Calculated properties

SevenNet-l3i5 (machine-learned potential) predicts that CrMoCN (P3m1) has an atomic volume of 9.7 Å³ per atom. r2SCAN gives Ta<sub>7</sub>Pt<sub>6</sub> (R-3m) (-1% [11-20] uniaxial strain) an atomic volume of 16.6 Å³ per atom. r2SCAN predicts that IrNi3Pt6Al2 (P3m1) has an atomic volume of 14.0 Å³ per atom. PET-OMat-S (machine-learned potential) predicts that SiCoGe (Pnma) (+1% [010] uniaxial strain) has an atomic volume of 14.5 Å³ per atom. r2SCAN predicts that Hf<sub>2</sub>TiRuO<sub>8</sub> (C2/m) has an atomic volume of 11.5 Å³ per atom. r2SCAN predicts that IrAsTe (Pca2<sub>1</sub>) (-2.25% [010] uniaxial strain) has an atomic volume of 19.7 Å³ per atom. MACE-MPA-0 (machine-learned potential) predicts that Sr<sub>2</sub>IrInO<sub>6</sub> (C2/m) has an atomic volume of 13.6 Å³ per atom. r2SCAN gives BiTl2FeO6 (P1) (spins parallel) an atomic volume of 13.7 Å³ per atom. r²SCAN+rVV10 predicts that NbSnPtS6 (P3m1) has an atomic volume of 20.5 Å³ per atom. PBEsol gives titanium (Fm-3m) an atomic volume of 16.6 Å³ per atom. Experimentally, Ti (P63/mmc) has a volume of 17.64 Å³/atom (diffraction). r²SCAN+rVV10 gives V3Rh2 (C2/c) an atomic volume of 13.4 Å³ per atom. PBEsol predicts that NbCo3Al2 (P4/mmm) has an atomic volume of 12.0 Å³ per atom. PET-OMat-S (machine-learned potential) predicts that Ti6Nb3FeRu2 (Cmmm) has an atomic volume of 15.9 Å³ per atom. MS0 predicts that NbAu<sub>5</sub> (Cmmm) ((001) in-plane biaxial strain of -1%) has an atomic volume of 16.9 Å³ per atom. GFN1-xTB (tight binding) gives Pd6S (R-3m) an atomic volume of 15.4 Å³ per atom. HSE06 gives ordered Pb2CdTe0.5S0.5Se2 (C2) (-1.6% (100) biaxial strain) an atomic volume of 27.3 Å³ per atom. PET-OMAD-S (machine-learned potential) gives ZrCo<sub>2</sub>Sb<sub>2</sub> (P-3m1) (under 3 GPa pressure) an atomic volume of 17.5 Å³ per atom. r2SCAN gives NaLi<sub>2</sub>Rh<sub>3</sub>S<sub>6</sub> (R-3) (-0.8% [0001] uniaxial strain) an atomic volume of 16.5 Å³ per atom. r2SCAN gives CuMoO4 (Cmcm) an atomic volume of 12.8 Å³ per atom. Experimentally, CuMoO4 (P-1) has a volume of 12.68 Å³/atom (diffraction). r2SCAN gives PdAu<sub>5</sub>Cu<sub>4</sub> (Cmmm) an atomic volume of 14.9 Å³ per atom. PBEsol gives AlBN<sub>2</sub> (R3m) an atomic volume of 8.2 Å³ per atom. r²SCAN50+SOC predicts that KLiCdS<sub>2</sub> (C2/m) has an atomic volume of 24.5 Å³ per atom. PET-OMat-S (machine-learned potential) gives WV<sub>3</sub>O<sub>8</sub> (Cmmm) ((001) in-plane biaxial strain of +2%) an atomic volume of 11.3 Å³ per atom. HSE06 predicts that CoPtPd2Si5 (P3m1) has an atomic volume of 15.1 Å³ per atom. PBEsol gives VMnFeMg (F-43m) (remark: doubtful) an atomic volume of 12.5 Å³ per atom. HSE06 gives GaIn<sub>3</sub>AlN<sub>5</sub> (Imm2) an atomic volume of 13.5 Å³ per atom. SevenNet-0 (machine-learned potential) predicts that Mg<sub>3</sub>GeZn<sub>3</sub>O<sub>7</sub> (R3m) has an atomic volume of 12.8 Å³ per atom. PBEsol predicts that CrMoSi<sub>3</sub>C<sub>5</sub> (R3m) has an atomic volume of 11.0 Å³ per atom. PBEsol gives Cu<sub>2</sub>NiSn<sub>3</sub> (Cmmm) an atomic volume of 17.9 Å³ per atom. SevenNet-0 (machine-learned potential) gives Pt3Ag2Cu2 (I4mm) an atomic volume of 14.9 Å³ per atom. PBEsol gives L12 VPd<sub>3</sub> (+1.5% [001] uniaxial strain) an atomic volume of 14.2 Å³ per atom. Measurements on unstrained VPd3 (I4/mmm) find a volume of 14.34 Å³/atom (diffraction). PBEsol gives niobium hemicarbide (Pnnm) an atomic volume of 13.7 Å³ per atom.